Calculated properties

With GGA-PBEsol, we obtain for Bi substituting for Zn in MgZn2Te3 (Imm2) (1 in 10) an a-axis lattice constant of 4.410 Å, a b-axis length of 13.29 Å, a length of lattice vector c of 6.255 Å, an avg. dopant–NN distance (4 neighbors) of 3.094 Å and a relative variation of the volume per atom of 3.043 %.
With r²SCAN, we obtain for In5As2Sb3 (R3m) an a-axis lattice constant of 4.515 Å, a length of lattice vector c of 55.26 Å, a mass per unit volume of 5.561 g cm⁻³, a mean nearest-neighbour distance of 2.732 Å and a shortest nearest-neighbor distance of 2.646 Å.
With PBE+D3(BJ), we obtain for In2MgSe4 (R-3m, no. 166) an a-axis lattice constant of 4.070 Å, a length of lattice vector c of 39.58 Å, a mass per unit volume of 4.998 g cm⁻³, a mean nearest-neighbour distance of 2.583 Å and an average interlayer spacing of 13.19 Å. In the lab, it shows a = 4.03, c = 39.7 Å.
Calculations on Se_As (next to 3 Al and 1 Ga) in Al3Ga4BN4As4 (P3m1, no. 156) (1 out of 8) with GGA-PBEsol yield an a-axis lattice constant of 7.065 Å, a length of lattice vector c of 5.789 Å, an avg. dopant–NN distance (4 neighbors) of 2.404 Å and a relative variation of the volume per atom of 0.603 %.
Calculations on Sb_Ge in SnGe (P63mc, no. 186) (Sb doping level: 25%) with GGA-PBE yield an a-axis lattice constant of 4.454 Å, a length of lattice vector c of 7.464 Å, an avg. dopant–NN distance (4 neighbors) of 2.902 Å and a relative variation of the volume per atom of 7.463 %.
With r²SCAN, we obtain for Zn2Sn3O8 (P63mc) an a-axis lattice constant of 6.263 Å and a length of lattice vector c of 9.312 Å.
Calculations on an ultrathin sheet of ReTiS4 (biaxial strain ε_∥ = -0.75%) with GGA-PBEsol yield an a-axis lattice constant of 3.134 Å, a b-axis length of 5.515 Å and a thickness excluding van der Waals radii of 3.096 Å.
Calculations on As substituting for Ge in SiGe (Imm2) (under -1.2% of biaxial strain in the (110) plane, 1 in 16) with GGA-PBE yield an a-axis lattice constant of 3.921 Å, a b-axis length of 4.006 Å, a length of lattice vector c of 5.545 Å, an avg. dopant–NN distance (4 neighbors) of 2.451 Å and a relative variation of the volume per atom of 0.380 %.
Calculations on Zr3HfO8 (Amm2, no. 38) with GGA-PBE yield an a-axis lattice constant of 3.615 Å, a b-axis length of 7.226 Å and a length of lattice vector c of 10.54 Å.
With GGA-PBEsol, we obtain for Pb_Bi (site 2 of 4) in a sheet of Bi4SSe5 (1 out of 8) an a-axis lattice constant of 4.099 Å, a b-axis length of 7.082 Å, a thickness excluding van der Waals radii of 7.026 Å, an avg. dopant–NN distance (6 neighbors) of 2.937 Å and a change in the in-plane area per atom of 0.206 %.
With GGA-PBE, we obtain for Au substituting for Hg in HgZnSSe (R3m) (under +3% of biaxial strain in the (0001) plane (on the ordered crystal's own axes), 14.3% Au) an a-axis lattice constant of 4.229 Å, a length of lattice vector c of 20.12 Å, an avg. dopant–NN distance (4 neighbors) of 2.563 Å and a relative variation of the volume per atom of -0.496 %.
Calculations on Pd2BaPAs (P4mm, no. 99) with GGA-PBEsol yield an a-axis lattice constant of 4.273 Å and a length of lattice vector c of 5.691 Å.